Calculated properties

LDA run on CrB-type ScSi finished: volume = 17.1 Å³ per atom
OFR2 run on Ag2 O2 Sr1 (space group #15) (remark: doubtful) finished: volume = 16.4 Å³ per atom
r2SCAN+rVV10 run on Co3 Ga2 V1 (space group #65) finished: volume = 11.6 Å³ per atom
r²SCAN run on La3NOS2 (space group C2/m) finished: volume = 23.1 Å³ per atom
PBEsol run on Ag2 K1 O4 P1 (space group #121) finished: volume = 14.1 Å³ per atom
MACE-MPA-0 (machine-learned potential) run on marcasite-type RuSb2 finished: volume = 21.7 Å³ per atom [lab value: volume 21.05 Å³/atom (diffraction)]
PBEsol run on ordered AgCd0.5Zn1.5Al0.5Ga0.5S4 (space group #1) finished: volume = 20.7 Å³ per atom
SevenNet-l3i5 (machine-learned potential) run on P3 Sn1 (space group #166) finished: volume = 21.7 Å³ per atom [lab value: volume 20.65 Å³/atom (diffraction)]